Simulation summary

HfPt8 in I4/mmm
functional: DFT-r2SCAN
incompressibility: 259 GPa

Sc7Ta8N16 in R-3m
functional: DFT-r2SCAN
incompressibility: 258 GPa

Cu2GaS3 in Cc
functional: DFT-r2SCAN
incompressibility: 85 GPa

mercury(II) iodide nitrate in Pnma
functional: r2SCAN+D4
incompressibility: 14 GPa

TiMoCoSi2 in Imm2
functional: DFT-r2SCAN
incompressibility: 212 GPa

Ta3W12ReN24 in P-31m
functional: DFT-r2SCAN
incompressibility: 274 GPa

BNGS in P321
functional: DFT-r2SCAN
incompressibility: 99 GPa

Mn2Al3 in P4_132
functional: DFT-r2SCAN
incompressibility: 85 GPa

beryllium silicon nitride in Pmc2_1
functional: DFT-r2SCAN
incompressibility: 242 GPa

LiH4F5 in I4/m
functional: r2SCAN+rVV10
incompressibility: 27 GPa

Ta3Be2Si in Fddd
functional: DFT-r2SCAN
incompressibility: 211 GPa

LaO(NO3) in P-62c
functional: DFT-r2SCAN
incompressibility: 80 GPa

Sc3Ti13C8 in Pm-3m
functional: DFT-r2SCAN
incompressibility: 149 GPa

Re3GeAs6 in I4/mmm
functional: r2SCAN+rVV10
incompressibility: 182 GPa

Li4Sc3Zr7Ir8Cu3Sn6Sb4 in P2
functional: DFT-r2SCAN
incompressibility: 136 GPa

rhodium metal in C2/m
functional: DFT-r2SCAN
incompressibility: 268 GPa
experiment: Rh (fcc, Fm-3m): bulk modulus = 264 GPa (ultrasound)

LiNbO2 in Cm
functional: DFT-r2SCAN
incompressibility: 132 GPa

Ca3MoO6 in R3
functional: DFT-r2SCAN
incompressibility: 115 GPa

Ti3Pd2C2 in R-3m
functional: DFT-r2SCAN
incompressibility: 186 GPa

CsBa4CuTa2Nb4O20 in Pm
functional: DFT-r2SCAN
incompressibility: 73 GPa

Ba2HfOsO6 in Fm-3m
functional: DFT-PBEsol
incompressibility: 187 GPa

Co4P3S in Pm
functional: r2SCAN+rVV10
incompressibility: 175 GPa

Cd3Al2Sn3As8 in P-42m
functional: r2SCAN+rVV10
incompressibility: 62 GPa

Nd2Te3O12 in P-3m1
functional: DFT-r2SCAN
incompressibility: 114 GPa

RbKHf6Ti9C12O6 in P-31m
functional: DFT-r2SCAN
incompressibility: 162 GPa

Ba6PbCo2W3O18 in P-3m1
functional: DFT-r2SCAN
incompressibility: 117 GPa

Th2Tc3CoSi4 in Ibam
functional: DFT-r2SCAN
incompressibility: 159 GPa

CaPdSn2O6 in Cmmm
functional: r2SCAN+rVV10
incompressibility: 179 GPa

LiGdSi2N4 in I-4
functional: DFT-r2SCAN
incompressibility: 145 GPa

K2Na2Nd4Nb2O13 in C2/c
functional: DFT-r2SCAN
incompressibility: 89 GPa

TiCoPo in F-43m
functional: DFT-r2SCAN
incompressibility: 100 GPa

RbSc15O4 in P-6m2
functional: DFT-r2SCAN
incompressibility: 74 GPa